The (110) face of cubic NbRb3Te4 (space group I-43m) was studied in r2SCAN+rVV10 (remark: perhaps lowered by a distortion), where its surface energy σ equals 0.52 J/m^2.
trigonal SnBiSbO6 (space group P312) was studied in r2SCAN meta-GGA, where its ΔEf equals -1.60 eV per atom.
TiP3N6 (space group C2/c) was studied in r2SCAN+rVV10 (remark: the magnetic order is undecided), where its max. atomic moment equals 0.80 μ_B, its saturation magnetisation μ_0M_s equals 0.11 T, its magnitude of the spin polarization at the Fermi level equals 100 % and its energy of the lowest non-ferromagnetic order relative to the ferromagnetic state equals 3 meV per magnetic atom.
Within HSE06 hybrid DFT, orthorhombic MoAgNaO4 (space group Imma) is found to have a net magnetization of 0.00 Bohr magnetons per atom.
tetragonal Y2Si3O3N4 (space group P-42_1m) was studied in HSE06 hybrid DFT, where its theoretical band gap equals 4.10 eV.
Within r2SCAN meta-GGA, orthorhombic As2Se3 (space group Pbcn) is found to have a volume of 32.6 Å³ per atom. Measurements on As2Se3 (P21/c) find a volume of 25.62 Å³/atom (diffraction).
Within r2SCAN meta-GGA, monoclinic VTiAgO5 (space group P2_1/c) is found to have a ΔEf of -2.38 eV per atom.
Within r2SCAN meta-GGA, rhombohedral OsTlO3 (space group R-3) is found to have a B0 of 32 GPa.